| compound | space group | system | functional | volume per atom [Å³/atom] | lab value |
|---|---|---|---|---|---|
| Ni3PdRu4Bi8 | No. 164 | - | r²SCAN | 21 | - |
| α-PbO | No. 129 | +2% uniaxial deformation along [100] | rVV10 | 21 | unstrained PbO (P4/nmm): volume 19.83 Å³/atom (295 K, diffraction) |